ZnSrC₂O₆ in R-3 / DFT-PBEsol / volume per atom 11.5 Å³ per atom
ZrNbAs2 in P-6m2 / DFT-HSE06 / volume per atom 19.0 Å³ per atom
TaRb₃TeSePo₂ in Cm / r2SCAN+D3(BJ)-ATM / volume per atom 42.2 Å³ per atom
CrB-type niobium monoboride in Cmcm, +1.6% biaxial strain in the (001) plane / AM05 / volume per atom 11.4 Å³ per atom; vs experiment: unstrained NbB (Cmcm): volume 11.39 Å³/atom (diffraction)